DFT results

With PET-OMat-S (machine-learned potential), we obtain for rhombohedral ScRuFe$_{2}$O$_{6}$ in R3, no. 146 a polycrystalline shear modulus in the Voigt-Reuss-Hill approximation of 64.01 GPa, an E$_{VRH}$ of 172.4 GPa, a C11 of 279.9 GPa, a C12 of 156.0 GPa, a C13 of 147.9 GPa and a C33 of 231.7 GPa.
With LDA, we obtain for trigonal AgCuCl$_{2}$ in P3m1, no. 156 (with the lattice vectors of AgCuBr$_{2}$) a polycrystalline shear modulus in the Voigt-Reuss-Hill approximation of 9.16 GPa, an E$_{VRH}$ of 24.35 GPa, a C11 of 31.37 GPa, a C12 of 16.14 GPa and a C13 of 17.77 GPa.
Calculations on BaCd2Sb2 in P-3m1 with PET-OMat-S (machine-learned potential) yield a polycrystalline shear modulus in the Voigt-Reuss-Hill approximation of 14.66 GPa, an E$_{VRH}$ of 38.54 GPa, a C11 of 63.20 GPa, a C12 of 20.57 GPa, a C13 of 24.09 GPa and a C33 of 49.46 GPa.
With PET-MAD-S 1.6 (machine-learned potential), we obtain for AlB2-type vanadium diboride in P6/mmm, no. 191 a polycrystalline shear modulus in the Voigt-Reuss-Hill approximation of 239.6 GPa, an E$_{VRH}$ of 540.5 GPa, a C11 of 622.0 GPa, a C12 of 106.0 GPa, a C13 of 55.69 GPa and a C33 of 517.4 GPa. Experiment gives it a Young's modulus of 510 GPa.
Calculations on monoclinic ordered Hf$_{0.5}$Ti$_{0.5}$S$_{2}$ in Pc, no. 7 with PET-OMat-S (machine-learned potential) yield a polycrystalline shear modulus in the Voigt-Reuss-Hill approximation of 40.09 GPa, an E$_{VRH}$ of 105.1 GPa, a Poisson's ratio (Voigt–Reuss–Hill average) of 0.311, a longitudinal sound velocity v$_{l}$ (polycrystalline) of 5.290 km/s, a transverse sound velocity v$_{t}$ of the polycrystalline aggregate of 2.769 km/s and a Debye temperature from elastic constants of 347.0 K.
Calculations on cubic KRu$_{2}$S$_{6}$ in Fd$\bar{3}$m, no. 227 with MACE-MPA-0 (machine-learned potential) yield a polycrystalline shear modulus in the Voigt-Reuss-Hill approximation of 4.41 GPa, an E$_{VRH}$ of 12.80 GPa, a C11 of 51.43 GPa, a C12 of 40.47 GPa, a C44 of 3.81 GPa and a Poisson's ratio (Voigt–Reuss–Hill average) of 0.452.
With PET-OMAD-S (machine-learned potential), we obtain for orthorhombic HfTa in Cmmm, no. 65 (with the lattice vectors of TiTa) a polycrystalline shear modulus in the Voigt-Reuss-Hill approximation of 35.53 GPa, an E$_{VRH}$ of 100.9 GPa, a Poisson's ratio (Voigt–Reuss–Hill average) of 0.420, a longitudinal sound velocity v$_{l}$ (polycrystalline) of 3.825 km/s, a transverse sound velocity v$_{t}$ of the polycrystalline aggregate of 1.422 km/s and a Debye temperature from elastic constants of 186.9 K. As measured, unstrained HfTa (alloy, Im-3m) has a Debye temperature of 146.5 K (calorimetric, T^3 term of low-temperature heat capacity).
Calculations on Fe2PdNi in Pmm2 with EAM (force field) yield a polycrystalline shear modulus in the Voigt-Reuss-Hill approximation of 41.99 GPa, an E$_{VRH}$ of 114.8 GPa, a Poisson's ratio (Voigt–Reuss–Hill average) of 0.367, a longitudinal sound velocity v$_{l}$ (polycrystalline) of 4.672 km/s, a transverse sound velocity v$_{t}$ of the polycrystalline aggregate of 2.139 km/s and a Debye temperature from elastic constants of 309.0 K.
With MACE-MPA-0 (machine-learned potential), we obtain for Al2PN in P-4m2 a polycrystalline shear modulus in the Voigt-Reuss-Hill approximation of 52.55 GPa, an E$_{VRH}$ of 138.5 GPa, a C11 of 180.9 GPa, a C12 of 79.00 GPa, a C13 of 111.4 GPa and a C33 of 178.5 GPa.
With WC, we obtain for tetragonal niobium phosphide in I4$_{1}$md, no. 109 a polycrystalline shear modulus in the Voigt-Reuss-Hill approximation of 114.4 GPa, an E$_{VRH}$ of 288.6 GPa, a C11 of 345.4 GPa, a C12 of 164.7 GPa, a C13 of 133.7 GPa and a C33 of 278.7 GPa. In experiments on NbP (I41md), the C11 is 350 GPa (tetragonal non-centrosymmetric, single crystal, 77 K, ultrasound pulse-echo) and the C33 is 270 GPa (tetragonal non-centrosymmetric, single crystal, 77 K, ultrasound pulse-echo).
Calculations on RuHfSr2O6 in P4/mmm with MACE-MPA-0 (machine-learned potential) (remark: not the ground state) yield a polycrystalline shear modulus in the Voigt-Reuss-Hill approximation of 78.26 GPa, an E$_{VRH}$ of 202.4 GPa, a Poisson's ratio (Voigt–Reuss–Hill average) of 0.293, a longitudinal sound velocity v$_{l}$ (polycrystalline) of 6.277 km/s, a transverse sound velocity v$_{t}$ of the polycrystalline aggregate of 3.395 km/s and a Debye temperature from elastic constants of 474.1 K.
Calculations on orthorhombic ordered Sn$_{0.5}$Ge$_{0.25}$Si$_{0.25}$ in Pmm2, no. 25 with PET-OMat-S (machine-learned potential) yield a polycrystalline shear modulus in the Voigt-Reuss-Hill approximation of 28.53 GPa, an E$_{VRH}$ of 71.48 GPa, a Poisson's ratio (Voigt–Reuss–Hill average) of 0.253, a Vickers hardness H$_{V}$ from an empirical formula of 4.308 GPa, a longitudinal sound velocity v$_{l}$ (polycrystalline) of 4.209 km/s and a transverse sound velocity v$_{t}$ of the polycrystalline aggregate of 2.421 km/s.
With PET-OMat-S+D3(BJ) (machine-learned potential), we obtain for chalcopyrite lithium thioindate in I$\bar{4}$2d, no. 122 a polycrystalline shear modulus in the Voigt-Reuss-Hill approximation of 16.88 GPa, an E$_{VRH}$ of 44.66 GPa, a C11 of 52.94 GPa, a C12 of 33.54 GPa, a C13 of 36.91 GPa and a C33 of 59.06 GPa.
With PBEsol, we obtain for cubic zirconium carbide in F$\bar{4}$3m, no. 216 (with the lattice vectors of SnC) a polycrystalline shear modulus in the Voigt-Reuss-Hill approximation of 34.10 GPa, an E$_{VRH}$ of 95.40 GPa, a C11 of 182.6 GPa, a C12 of 144.6 GPa and a C44 of 50.45 GPa. Experimentally, unstrained ZrC (Fm-3m) has a shear modulus of 162 GPa (298 K) and a Young's modulus of 400 GPa (ceramic, typical value).
Calculations on rhombohedral ordered ZnSe$_{0.5}$Te$_{0.5}$ in R3m, no. 160 with Stillinger-Weber (force field) yield a polycrystalline shear modulus in the Voigt-Reuss-Hill approximation of 32.72 GPa, an E$_{VRH}$ of 86.13 GPa, a C11 of 133.8 GPa, a C12 of 61.87 GPa, a C13 of 49.15 GPa and a C33 of 118.8 GPa.
Calculations on 3R-tungsten disulfide with PBE+D3(BJ) yield a polycrystalline shear modulus in the Voigt-Reuss-Hill approximation of 48.87 GPa, an E$_{VRH}$ of 117.5 GPa, a C11 of 255.1 GPa, a C12 of 54.99 GPa and a C13 of 15.14 GPa. Experimentally, WS2 (P63/mmc) has a Young's modulus of 302.4 GPa (monolayer).
Calculations on beta-indium monoselenide (starting from the P63/mmc structure) with PBE+D3(BJ) yield a polycrystalline shear modulus in the Voigt-Reuss-Hill approximation of 14.10 GPa, an E$_{VRH}$ of 35.97 GPa, a C11 of 62.37 GPa, a C12 of 20.54 GPa and a C13 of 12.04 GPa.
Calculations on Ta2Nb3N5 in P-6m2 with PET-MAD-S 1.6 (machine-learned potential) yield a polycrystalline shear modulus in the Voigt-Reuss-Hill approximation of 215.4 GPa, an E$_{VRH}$ of 514.3 GPa, a C11 of 534.9 GPa, a C12 of 146.4 GPa, a C13 of 112.7 GPa and a C33 of 717.9 GPa.
Calculations on orthorhombic SrBiO$_{2}$I in Cmcm, no. 63 with PBEsol yield a polycrystalline shear modulus in the Voigt-Reuss-Hill approximation of 22.95 GPa, an E$_{VRH}$ of 58.11 GPa, a Poisson's ratio (Voigt–Reuss–Hill average) of 0.266, a longitudinal sound velocity v$_{l}$ (polycrystalline) of 3.271 km/s and a transverse sound velocity v$_{t}$ of the polycrystalline aggregate of 1.847 km/s.
With SevenNet-0 (machine-learned potential), we obtain for diamond cubic Si in Fd-3m a polycrystalline shear modulus in the Voigt-Reuss-Hill approximation of 51.11 GPa, an E$_{VRH}$ of 130.6 GPa, a C11 of 154.6 GPa, a C12 of 69.73 GPa, a C44 of 57.88 GPa and a Poisson's ratio (Voigt–Reuss–Hill average) of 0.278. As measured, it has a shear modulus of 66.5 GPa, a Young's modulus of 162 GPa, a C11 of 165.77 GPa (diamond, 298 K, p-type, 410 ohm cm, ultrasound), a C12 of 65 GPa (cubic, single crystal), a C44 of 79.6 GPa (single crystal, 298 K, adiabatic) and a Poisson's ratio of 0.22 (diamond, single crystal).
Calculations on tetragonal Ba$_{2}$HfO$_{4}$ in I4/mmm, no. 139 with PBE yield a polycrystalline shear modulus in the Voigt-Reuss-Hill approximation of 59.67 GPa, an E$_{VRH}$ of 151.6 GPa, a C11 of 222.4 GPa, a C12 of 55.04 GPa and a C13 of 63.19 GPa.
Calculations on tetragonal BaCaHf$_{2}$O$_{6}$ in P4/mmm, no. 123 with SevenNet-0 (machine-learned potential) yield a polycrystalline shear modulus in the Voigt-Reuss-Hill approximation of 89.09 GPa, an E$_{VRH}$ of 226.4 GPa, a C11 of 324.8 GPa, a C12 of 90.60 GPa, a C13 of 82.46 GPa and a C33 of 319.8 GPa.
With PBEsol, we obtain for tetragonal Ca$_{2}$ZrTiO$_{6}$ in P4/mmm, no. 123 a polycrystalline shear modulus in the Voigt-Reuss-Hill approximation of 96.46 GPa, an E$_{VRH}$ of 244.8 GPa, a C11 of 301.0 GPa, a C12 of 146.8 GPa and a C13 of 84.82 GPa.
With PBEsol, we obtain for Sc2GaAlO6 in R3 a polycrystalline shear modulus in the Voigt-Reuss-Hill approximation of 94.67 GPa, an E$_{VRH}$ of 246.1 GPa, a C11 of 357.9 GPa, a C12 of 161.2 GPa and a C13 of 128.7 GPa.